Calculated properties

## LaCu₄P₃ in P4/nmm
DFT-r2SCAN results
calculated band gap Eg: 0.00 eV

## ordered Cs₀.₅K₀.₅Si in R3
DFT-HSE06 results
calculated band gap Eg: 1.81 eV

## Sc3TlB5 in R-3m
DFT-r2SCAN results
calculated band gap Eg: 0.00 eV

## LaPtSb in F4̄3m
DFT-HSE06 results
calculated band gap Eg: 0.78 eV

## KCuSe in P6₃/mmc
DFT-HSE06 results
calculated band gap Eg: 1.30 eV

## Ca₃Bi₄Cr₂O₁₉ in R3̄
DFT-HSE06 results
calculated band gap Eg: 2.81 eV

## Rb₈WMo₈Sb₆TeO₄₈ in C2
HSEsol results
calculated band gap Eg: 1.39 eV

## zinc-blende CdTe in F-43m
DD-RSH-CAM with spin-orbit coupling results
calculated band gap Eg: 1.66 eV
lab value: band gap = 1.45 eV (bulk)

## K2NiF4-type Sr₂ZrO₄
DFT-HSE06 results
calculated band gap Eg: 4.73 eV

## CsLi₄BaSrLaAl₁₂N₁₆ in I4̄
DFT-HSE06 results
calculated band gap Eg: 3.72 eV

## KAs in Cmcm
HSE06+D3 results
calculated band gap Eg: 0.00 eV

## HgZnBiI in Pmma
HSE06+D3 results
calculated band gap Eg: 0.57 eV

## Rb₃TlCu₂Nb₂O₂Te₆ in P2₁
DFT-HSE06 results
calculated band gap Eg: 1.94 eV

## KCoO2 in P4/nmm
r2SCAN+U results
calculated band gap Eg: 1.87 eV

## YTi₃₁C₃₁H in P4mm
DFT-r2SCAN results
calculated band gap Eg: 0.00 eV

## Ag12Mo4O17 in P2/m
r2SCAN+U results
calculated band gap Eg: 0.87 eV

## Ta₃WCo₁₂ in Im3̄m
DFT-r2SCAN results
calculated band gap Eg: 0.00 eV

## Ga₂ZrSe₂S₂ in R3m
DFT-HSE06 results
calculated band gap Eg: 1.08 eV

## SrGa₂Br₆ in R3
G0W0 with spin-orbit coupling results
calculated band gap Eg: 5.38 eV

## Ba₂₃Sr₆CuO₃₀ in P1
PBE0 results
calculated band gap Eg: 3.51 eV

## ScZrIr₂ in P4/mmm
HSEsol results
calculated band gap Eg: 0.00 eV

## BaSrC₃ in P1̄
DFT-HSE06 results
calculated band gap Eg: 1.12 eV

## ordered Zn₂Ga₀.₅Al₂.₅S₆ in P1
DFT-HSE06 results
calculated band gap Eg: 3.98 eV

## MoSn₂ in P6₂22
DFT-r2SCAN results
calculated band gap Eg: 0.00 eV

## Gd4Bi2O9 in P-3m1
DFT-r2SCAN results
calculated band gap Eg: 2.81 eV

## NaTi₃VO₃ in R3m
r2SCAN+rVV10 results
calculated band gap Eg: 0.00 eV

## GeAs in R3m
DFT-HSE06 results
calculated band gap Eg: 0.00 eV
lab value: GeAs (monoclinic layered, C2/m): band gap = 0.8 eV (single crystal, 77 K, scanning tunnelling spectroscopy)

## Nb₅V₇O₃₀ in P2
DD-r2SCANH with spin-orbit coupling results
calculated band gap Eg: 3.42 eV

## Y₃Ru₂ZnN in Fd3̄m
DFT-r2SCAN results
calculated band gap Eg: 0.00 eV

## Zn₂NiO₄ in P4₁22
DFT-HSE06 results
calculated band gap Eg: 2.22 eV

## Ni₃AuN in P6₃/mmc
DFT-r2SCAN results
calculated band gap Eg: 0.00 eV

## ordered Ba₀.₅Sr₀.₅Hf₀.₂₅Zr₀.₇₅O₃ in P2₁
DFT-HSE06 results
calculated band gap Eg: 5.05 eV